Calculated properties

According to r2SCAN+D3(BJ), SnGeS2Te2 (space group Pm) (at 6 GPa) has a cell volume per atom of 22 A^3/atom.
At the MACE-MPA-0 (machine-learned potential) level, AlGaB2N4 (space group Amm2) (+2% uniaxial strain along [001]) shows a strain energy per atom of 2.840 meV per atom and an axial stress under uniaxial loading (tensile positive) of 5.622 GPa.
At the LDA level, Al<sub>3</sub>NPSb (space group P3m1) (under uniaxial strain of +3% in the [11-20] direction, other dimensions fixed) shows a N(E) within ~0.2 eV of E<sub>F</sub> of 0.229 states/eV per atom, a strain energy per atom of 5.381 meV per atom and an axial stress under uniaxial loading (tensile positive) of 3.017 GPa.
At the PBE level, L12 Pt<sub>3</sub>Mn (space group Pm-3m) shows a N(E) within ~0.2 eV of E<sub>F</sub> of 0.827 states/eV per atom, a mean carrier speed at the Fermi energy of 3.834 10⁵ m/s, a spin polarization ratio near the Fermi energy of 23.06 % and a largest atomic spin magnetic moment of 3.682 Bohr magnetons. In experiments on Pt3Mn (Pm-3m), the ordered moment is 3.6 μB (Cu3Au type, for Mn, 77 K, atomically ordered).
According to PBE, Li<sub>2</sub>NbAsO<sub>6</sub> (space group R3) has a ΔH<sub>f</sub> of -1.9 eV atom⁻¹.
At the PBE level, Be15Zr6Fe8 (space group Fm-3m) shows a lattice parameter a of 11.06 Å.
According to EAM (force field), TaW<sub>4</sub> (space group C2/m) has a lowest zone-center optical phonon frequency (negative if imaginary) of 101.4 cm^-1.
According to PBE, IrCo<sub>3</sub>Si<sub>4</sub> (space group R3) (under biaxial strain of -2% in the (0001) plane) has a lattice strain perpendicular to the (0001) planes of 1.719 %.
At the PET-OMAD-S (machine-learned potential) level, GaAlAsSb (space group P3m1) (under biaxial strain of -1% in the (0001) plane) shows a strain energy per atom of 2.026 meV per atom and an average of the two in-plane principal stresses (tension taken as positive) of -1.308 GPa.
According to HSE06@PBE, ordered Ge<sub>0.125</sub>Si<sub>0.875</sub> (space group C2/m) ((010)-plane biaxial strain: +1.5%, cell clamped out of plane) has a calculated direct band gap of 1.189 eV.
According to PBE, In<sub>3</sub>Al<sub>2</sub>As<sub>2</sub>Sb<sub>3</sub> (space group R3m) has a ΔH<sub>f</sub> of -0.2 eV atom⁻¹.
According to LAK, ZrPdTe<sub>2</sub>S<sub>2</sub> (space group P2/m) (remark: doubtful: it includes the strain energy of another functional's geometry) has a ΔH<sub>f</sub> of -0.7 eV atom⁻¹.
At the B3LYP level, TiSi<sub>3</sub>O<sub>8</sub> (space group P-4m2) (+2% strain applied along the [001] axis) shows a calculated direct band gap of 6.245 eV.
At the PBEsol level, defect chalcopyrite HgGa<sub>2</sub>Se<sub>4</sub> (space group I-4) (under biaxial strain of -1% in the (110) plane) shows a cell volume per atom of 25 A^3/atom.
At the LDA level, Mn<sub>2</sub>FeSSe<sub>2</sub> (space group P3m1) shows a net spin moment of 1.5 Bohr magnetons per atom.
At the rev-vdW-DF2 level, ordered GeS<sub>0.25</sub>Se<sub>0.75</sub> (space group Pm) (under uniaxial strain of +1% in the [001] direction, other dimensions fixed) shows an electron band mass of 0.25 m_e.
At the LDA level, CdCoO<sub>2</sub> (space group R3m) (remark: not the ground state; doubtful) shows a N(E) within ~0.2 eV of E<sub>F</sub> of 0.848 states/eV per atom and a spin polarization ratio near the Fermi energy of -76.99 %.
According to PBEsol, Ag<sub>5</sub>SbS<sub>4</sub> (space group Cmc2<sub>1</sub>) has a calculated E<sub>g</sub> of 0.6 eV. In the lab, it shows a band gap of 1.62 eV (stephanite, powder, diffuse reflectance spectroscopy).
At the PBEsol level, YbC<sub>6</sub> (space group P6<sub>3</sub>/mmc) shows a lowest zone-center optical phonon frequency (negative if imaginary) of 60.69 cm^-1.
According to PBEsol, Fe<sub>3</sub>Ge (space group Pm-3m) (-0.5% strain applied along the [110] axis) has a calculated E<sub>g</sub> of 0.0 eV.
At the PBE level, Sc<sub>6</sub>Cr<sub>2</sub>In (space group Immm) shows a ΔH<sub>f</sub> of 0.0 eV atom⁻¹.
According to PBEsol, Pd<sub>2</sub>Au<sub>3</sub>Ag (space group C2/m) ((001)-plane biaxial strain: +1%, cell clamped out of plane) has a N(E) within ~0.2 eV of E<sub>F</sub> of 0.348 states/eV per atom and an average of the two in-plane principal stresses (tension taken as positive) of 3.555 GPa.
According to r2SCAN, CdSnO<sub>3</sub> (space group R32) (under biaxial strain of +3% in the (11-20) plane) has an electron band mass of 0.16 m_e.
According to PBE, RuCoAs (space group P4/nmm) has a net spin moment of 0.5 Bohr magnetons per atom.